Calculations on Cd2STe (space group P-4m2) with r²SCAN yield a volume of 30.1 Å³ per atom.

With PET-MAD-S 1.6 (machine-learned potential), we obtain for In3AlN2P2 (space group Cmm2) a volume of 18.7 Å³ per atom.

Calculations on ZrSiC2 (space group P63mc) with PBE+SOC yield a volume of 13.5 Å³ per atom.

With GGA-PBEsol, we obtain for cubic MnTi2O4 (+0.5% strain applied along the [110] axis) a volume of 10.8 Å³ per atom.

With PET-OMat-S (machine-learned potential), we obtain for Ge2As2STe4 (space group Cm, #8) a volume of 28.3 Å³ per atom.

Calculations on PbGe (space group F-43m, #216) (+1.5% biaxial strain parallel to (110)) with PET-OMat-S (machine-learned potential) yield a volume of 34.3 Å³ per atom.

Calculations on Sr4AlGa3Si4H4 (space group P3m1, #156) with r²SCAN yield a volume of 18.8 Å³ per atom.

Calculations on Pb2SnCd2S5 (space group R3m, #160) with DFT-LDA yield a volume of 22.5 Å³ per atom.

Calculations on RuCo (space group R-3m, #166) with PET-OMat-S (machine-learned potential) (remark: not the ground state) yield a volume of 12.4 Å³ per atom.

Calculations on tetragonal BaTiO3 (space group P4mm, #99) with vdW-DF-C09 yield a volume of 12.7 Å³ per atom. As measured, it has a volume of 12.86 Å³/atom (diffraction).

With GGA-PBEsol, we obtain for rhombohedral Bi (+0.75% biaxial strain parallel to (0001)) a volume of 34.6 Å³ per atom. Experimentally, unstrained Bi (R-3m) has a volume of 34.99 Å³/atom (4 K, diffraction).

With rSCAN, we obtain for PtZnAl (space group F-43m, #216) a volume of 17.1 Å³ per atom.